{"compound": "LaRuPd2Al4", "space_group": "R-3m", "system": "neutral Pd-on-Al antisite (13-fold site), 32-site supercell", "method": "rMS-RPBEl", "N(E) within ~0.4 eV of E_F [states/eV per atom]": 0.420}
{"compound": "Sn3Ge2Se10", "space_group": "C2/m", "method": "rVV10", "mean atomic volume [A^3/atom]": 25.6}
{"compound": "MgSeO3", "space_group": "Pnma", "system": "O-site P (site 2 of 2), 1 out of 24", "method": "r2SCAN", "total spin moment m_s of the cell [Bohr magnetons]": 1, "maximum local spin moment [Bohr magnetons]": 0.339}
{"compound": "orthorhombic SrSnO3", "space_group": "Pnma", "method": "optB88-vdW", "calculated largest energy gap near the Fermi level [eV]": 2.025, "calculated ε(lowest unoccupied) − ε(highest occupied) [eV]": 2.025, "observed": "band gap = 3.9 eV (powder, 295 K, UV-Vis-NIR reflectance)"}
{"compound": "Co5GaB2", "space_group": "Immm", "method": "r2SCAN", "remark": "doubtful: it relaxed to a cell whose proportions differ from the given one's by over 8%", "B_0 [GPa]": 207}
{"compound": "VAl4O7", "space_group": "Cmcm", "system": "neutral vanadium vacancy, 48-site supercell", "method": "r2SCAN", "total spin moment m_s of the cell [Bohr magnetons]": 7, "maximum local spin moment [Bohr magnetons]": 2.050}
{"compound": "YScCS", "space_group": "R3m", "method": "PBEsol", "remark": "without LO-TO splitting", "highest-frequency Γ mode without LO–TO splitting [cm^-1]": 494}
{"compound": "SrCa2O3(10-10) surface", "space_group": "P-3m1", "system": "9.0 Å slab", "method": "r2SCAN", "surface energy per unit area [J m⁻²]": 2.04}
{"compound": "Pt4Au5(110) surface", "space_group": "I4/mmm", "system": "12.1 Å slab", "method": "PBEsol", "remark": "doubtful", "N(E) within ~0.2 eV of E_F [states/eV per atom]": 0.804}
{"compound": "Rh4InSe8(001) surface", "space_group": "F-43m", "system": "15.8 Å slab", "method": "LDA", "N(E) within ~0.2 eV of E_F [states/eV per atom]": 0.497}
{"compound": "MgLaRhGe2", "space_group": "I-4m2", "system": "(100) surface, 6.2 Å film", "method": "HSEsol", "remark": "doubtful: it includes the strain energy of another functional's geometry", "surface energy per unit area [J m⁻²]": 1.53}
{"compound": "LiUN2(001) surface", "space_group": "I4_1/amd", "system": "8.3 Å slab", "method": "SevenNet-l3i5 (machine-learned potential)", "surface energy per unit area [J m⁻²]": 0.69}
{"compound": "Au5Zn2Al2(001) surface", "space_group": "C2/m", "system": "20.7 Å slab", "method": "vdW-DF2", "remark": "doubtful: it includes the strain energy of another functional's geometry", "surface energy per unit area [J m⁻²]": 0.26}
{"compound": "MgSc3In2", "system": "(110)-oriented slab, about 8 Å thick, with gallium in place of the outermost indium", "method": "PBEsol", "work function φ [eV]": 3.76}
{"compound": "ZrRu2Si2(100) surface", "space_group": "I4/mmm", "system": "4.1 Å slab", "method": "MACE-MPA-0 (machine-learned potential)", "surface energy per unit area [J m⁻²]": 1.94}
{"compound": "Ga2PSb", "space_group": "Cm", "method": "PBEsol", "mean atomic volume [A^3/atom]": 24.0}
{"compound": "Ca2Pd4Ge3Si", "space_group": "P-4m2", "system": "neutral Pd vacancy (site 3 of 3), 30-site supercell", "method": "HISS", "N(E) within ~0.4 eV of E_F [states/eV per atom]": 0.347}
{"compound": "MnPdNi3", "space_group": "C2", "method": "BEEF-vdW", "N(E) within ~0.4 eV of E_F [states/eV per atom]": 1.108, "spin polarization near the Fermi level [%]": -42.48, "maximum local spin moment [Bohr magnetons]": 3.494}
{"compound": "Hf2ZrTiSe8", "space_group": "C2/m", "system": "sheet, 3 layers", "method": "r2SCAN+D3(BJ)", "CBM depth below vacuum [eV]": 5.36}
{"compound": "Hf9In2Ga25", "space_group": "Imm2", "system": "intermediate defect pair", "method": "PBEsol", "N(E) within ~0.4 eV of E_F [states/eV per atom]": 0.276, "pair interaction energy (negative = attractive) [eV]": -0.053}
{"compound": "Cd2Zn4STe2Se3", "space_group": "Cm", "method": "r2SCAN", "heat of formation [eV per atom]": -0.72}
{"compound": "Ba2AgSi", "system": "(11-20)-oriented slab, approximately 9 Å thick, indexed in the unit cell of the ordered structure", "method": "HSE06", "remark": "doubtful: a missing or small moment may come from starting with too little spin, or none", "calculated bandgap [eV]": 0.00}
{"compound": "NpO", "space_group": "Fm-3m", "method": "PBEsol", "remark": "doubtful", "N(E) within ~0.4 eV of E_F [states/eV per atom]": 1.974, "spin polarization near the Fermi level [%]": 72.94}
{"compound": "Li3ClI2", "space_group": "Imm2", "method": "GW (G₀W₀@r2SCAN)", "calculated largest energy gap near the Fermi level [eV]": 6.460, "calculated ε(lowest unoccupied) − ε(highest occupied) [eV]": 6.460}